DFT results

## wurtzite InSb in P63mc
DFT-PBE results
volume: 36.5 Å³/atom
lab value: InSb (F-43m): volume = 33.85 Å³/atom (diffraction)

## tetragonal CsO2 in I4/mmm, external pressure of 4 GPa
DFT (LDA) results
volume: 18.6 Å³/atom
lab value: CsO2 (I4/mmm) at ambient pressure: volume = 24.55 Å³/atom (diffraction)

## Li3Ga2 in R-3m
DFT-r2SCAN results
remark: doubtful
volume: 14.8 Å³/atom
lab value: volume = 15.30 Å³/atom (diffraction)

## KCr3O8 in C2/m, +2% [001] uniaxial strain
DFT-PBEsol results
volume: 15.0 Å³/atom
lab value: unstrained KCr3O8 (C2/m): volume = 14.85 Å³/atom (diffraction)